DFT results

Compound & Space group & System & observed & Theory & Remark & Result \\
\hline
monoclinic ordered SnS1.4Se0.6 & Cm, monoclinic & 2D slab, 2 ML & - & PBE+D3(BJ) & doubtful & me* 0.37 mₑ \\
orthorhombic Cu3CdAl8 & Cmmm, orthorhombic & Ag atom occupying a Cu lattice site (site 2 of 2), 1 in every 6 substituted & - & MACE-MPA-0 (machine-learned potential) & - & ΔE_sub 0.51 eV \\
C54 TiSi2 & Fddd & - & a = 4.8, b = 8.268, c = 8.552 Å (diffraction, on the paper's own axes), density 4.13 g/cm³ (pycnometry) & GGA-PBEsol & - & unit-cell parameter a 4.764 angstrom; lattice parameter b 8.179 angstrom; unit cell dimension c 8.523 angstrom; density 4.161 g cm⁻³; mean nearest-neighbour (NN) spacing 2.528 angstrom; shortest interatomic distance d_min 2.521 angstrom \\
trigonal WSSe & P-3m1, trigonal & 2D slab, 2 ML & - & PBE+D3(BJ) & - & me* 0.58 mₑ \\
orthorhombic ordered AgCl0.5Br0.5 & Imma, orthorhombic & - & - & GGA-PBE & - & computed max. energy gap near EF 0.668 eV; computed highest occupied to lowest unoccupied eigenvalue gap 0.668 eV \\
CrIrCoPb & F-43m & (110) surface, 6.7 Å film & - & GGA-PBE & doubtful & net spin moment 0.65 μ_B/atom \\
rhombohedral ZnSiSb2 & R3m, rhombohedral & - & - & PET-OMAD-S (machine-learned potential) & - & bulk modulus B 52 GPa \\
B2 NiMn & Pm-3m & (110) surface, 8.3 Å film & - & GGA-PBEsol & - & net spin moment 2.18 μ_B/atom \\
ZrGe2Si3N8 & R-3m & - & - & r2SCAN meta-GGA & doubtful: it includes the strain energy of another functional's geometry & formation energy referenced to the R-3m phases of Ge3Si3N8 and Zr3Si3N8 89.17 meV per atom \\
hexagonal ScCu2N2Cl & P-6m2, hexagonal & - & - & r2SCAN meta-GGA & - & unit-cell parameter a 3.196 angstrom; unit cell dimension c 8.724 angstrom \\
orthorhombic BiSI (010) surface & Pnma, orthorhombic & 8.3-Å-thick slab & bulk BiSI (Pnma): smallest direct gap 1.63 eV (room-temperature photoluminescence peak) & GGA-PBE & - & computed direct band gap 2.168 eV \\
monoclinic Cd3HgZnTe5 & Cm, monoclinic & - & - & PBE+D3(BJ) & - & me* 0.04 mₑ \\
monoclinic Ba2BiPbO6 & C2/m, monoclinic & - & - & r2SCAN meta-GGA & - & V/N 16.2 Å^3/atom \\
zinc blende GaAs (110) surface & F-43m, cubic & 16.3-Å-thick slab & surface energy 0.76 J/m² (single crystal, (110) face, double cantilever beam) & r2SCAN meta-GGA & doubtful: it includes the strain energy of another functional's geometry & surface energy γ 0.72 J m-2 \\
TaC & - & (110) surface slab, thickness ≈ 8 Å, Nb substituted for the outermost Ta & - & r2SCAN meta-GGA & - & N(E) within ~0.2 eV of EF 0.454 states/eV per atom \\
monoclinic NbWS4 & Cm, monoclinic & 2D slab, 2 ML & - & PBE+D3(BJ) & - & work function 5.88 eV \\
vaesite (NiS2) & - & Sn atom occupying a Ni lattice site, doped with 25% tin & - & PW91 & - & N(E) within ~0.4 eV of EF 0.717 states/eV per atom \\
monoclinic Cd6SSe5 & Cm, monoclinic & Te atom occupying a Se lattice site (site 4 of 5), 1 in every 15 substituted & - & GGA-PBE & - & unit-cell parameter a 16.16 angstrom; lattice parameter b 4.372 angstrom; unit cell dimension c 10.41 angstrom; average distance from the impurity site to the 4 nearest atoms 2.824 angstrom; relative change in volume per atom 1.173 % \\
monoclinic Na2Be2O3 & P2_1/c, monoclinic & - & - & r2SCAN+D3(BJ) & - & V/N 8.8 Å^3/atom \\
orthorhombic W2MoReSe8 & Pmm2, orthorhombic & - & - & r2SCAN+D3(BJ) & - & unit-cell parameter a 3.283 angstrom; lattice parameter b 13.05 angstrom; unit cell dimension c 5.728 angstrom \\
tetragonal CuO & P4_2/mmc, tetragonal & F atom occupying an O lattice site, 1 in every 16 substituted & - & GGA-PBE & - & N(E) within ~0.4 eV of EF 0.612 states/eV per atom \\
trigonal MgZn2O3 (11-20) surface & P3m1, trigonal & 9.8-Å-thick slab & - & GGA-PBE & - & mean nearest-neighbour (NN) spacing 1.944 angstrom; film thickness measured between the outermost atomic centers 8.181 angstrom; shortest interatomic distance d_min 1.863 angstrom \\
monoclinic WReSe4 & Cm, monoclinic & - & - & r2SCAN meta-GGA & - & N(E) within ~0.2 eV of EF 0.368 states/eV per atom \\
rhombohedral GeSb2Se2Te2 & R3m, rhombohedral & 2D slab, number of layers: 1 & - & DFT-LDA & - & computed band gap Eg 0.67 eV \\
hexagonal ordered Mo0.5W0.5Te2 & P-6m2, hexagonal & - & - & HSE06@PBE & - & computed max. energy gap near EF 1.146 eV; computed highest occupied to lowest unoccupied eigenvalue gap 1.146 eV \\
monoclinic MoReS4 & Cm, monoclinic & - & - & PBE+D3(BJ) & - & V/N 17.0 Å^3/atom \\
CaMgH4 & P21/m & (100) surface, 5.8 Å film & - & GGA-PBE & - & surface energy γ 0.70 J m-2 \\
WC-type WN & - & - & volume 10.23 Å³/atom (diffraction) & GGA-PBE & - & V/N 10.3 Å^3/atom \\
monoclinic NbMoS2Se2 & Pm, monoclinic & - & - & GFN1-xTB (tight binding) & - & N(E) within ~0.4 eV of EF 0.648 states/eV per atom \\
trigonal GeSi3C3Sn & P3m1, trigonal & In atom occupying a Si lattice site (next to 3 C), 1 in every 12 substituted & - & GGA-PBEsol & doubtful & ΔE_sub -0.08 eV \\
monoclinic ordered Mg0.8Zn0.2O (100) surface & C2/m, monoclinic & 8.6-Å-thick slab & - & GGA-PBEsol & - & CBM depth below vacuum 4.22 eV \\
YPd2Sb2 & P4/nmm & (100) surface, 6.7 Å film & - & GGA-PBEsol & doubtful: it includes the strain energy of another functional's geometry & surface energy γ 0.84 J m-2 \\